First-principles data

As measured, Ba0.5Sr0.5TiO3 (alloy, Pm-3m) has an optical gap of 3.2 eV (film, spin-coated at 8000 rpm on Si, annealed at 850 C, Tauc plot from reflectance). According to mBJ, ordered Ba0.5Sr0.5TiO3 (space group Amm2) has a calculated band gap of 2.90 eV. According to PET-OMat-S (machine-learned potential), Hf3Nb2Mo3N8 (space group Pm) (-1.5% uniaxial strain along [100]) has an energy relative to the unstrained cell of 2.470 meV/atom and a uniaxial stress, positive in tension of -4.711 GPa. At the WC level, trirutile-type MgTa2O6 (remark: doubtful: it includes the strain energy of another functional's geometry) shows a formation energy of -2.92 eV per atom. According to r2SCAN, WMo2N3 (space group P-3m1) (+1% uniaxial strain along [0001]) has a density of states within about 0.4 eV of the Fermi level of 0.463 states/eV per atom, an energy relative to the unstrained cell of 1.941 meV/atom and a uniaxial stress, positive in tension of 6.114 GPa. As measured, GaS (3-layer polytype, R-3m) has a band gap of 2.55 eV (film, room-temperature photoluminescence). At the r²SCAN+rVV10 level, GaS (space group R-3m) shows a calculated smallest direct gap of 2.071 eV. At the PBE level, ordered PbHf0.5Ti0.5O3 (space group P4mm) (started as P4mm) shows a calculated smallest direct gap of 2.854 eV. According to PBE, B3N2P (space group Imm2) has a calculated smallest direct gap of 0.722 eV. At the PBE+D3(BJ) level, gamma-In2S3 (+1% biaxial strain in the (0001) plane) shows an energy relative to the unstrained cell of 1.845 meV/atom and a mean in-plane stress, positive in tension of 1.335 GPa. According to PBE, a freestanding sheet of ordered GaSe0.5S0.5 has an ionization potential of 5.98 eV. At the r2SCAN level, HfCo2NiSi4 (space group Pm) shows a density of states within about 0.2 eV of the Fermi level of 0.526 states/eV per atom. Measurements on unstrained MgSiO3 (R-3) find a highest zone-centre phonon of 802 cm⁻¹ (powder, 293 K, Raman spectroscopy). According to r²SCAN+rVV10, akimotoite (MgSiO3) (space group R-3) (+2% uniaxial strain along [0001]) (remark: without LO-TO splitting) has a highest zone-center phonon frequency of 787 cm⁻¹. According to GW (G0W0@PBE), ScYO3 (space group P3m1) has a calculated smallest direct gap of 5.975 eV. At the PBE level, PtNiGe2 (space group Pmc21) (-1.2% biaxial strain in the (001) plane) shows a lattice constant a of 3.564 Å, a lattice constant b of 6.001 Å, a lattice constant c of 5.669 Å, a density of 10.93 g/cm³, a mean distance to the nearest neighbour of 2.423 Å and a shortest distance from Ni to its first shell of neighbours of 2.405 Å. At the PET-OMat-S (machine-learned potential) level, TaSe4 (space group P4/mcc) shows a shear modulus (Hill average) of 30.33 GPa, a Young's modulus (Hill average) of 75.22 GPa, an elastic constant C11 of 90.83 GPa, an elastic constant C12 of 35.00 GPa, an elastic constant C13 of 12.20 GPa and an elastic constant C33 of 134.8 GPa. At the PBE level, ordered Hf0.75Ti0.25Si2 (space group C222) (+3% biaxial strain in the (001) plane, other dimensions held) shows a mean distance to the nearest neighbour of 2.665 Å, a shortest distance from Hf to its first shell of neighbours of 2.720 Å and a longest distance from Hf to its first shell of neighbours of 3.400 Å. According to PBE, MnVO4 (space group Pmn21) (+4.5% shear strain between [100] and [001]) has a density of states within about 0.4 eV of the Fermi level of 0.336 states/eV per atom, a spin polarisation near the Fermi level of 66.83 %, a largest spin moment on one atom of 2.470 μB, an energy relative to the unstrained cell of 3.042 meV/atom and a shear stress of 2.445 GPa.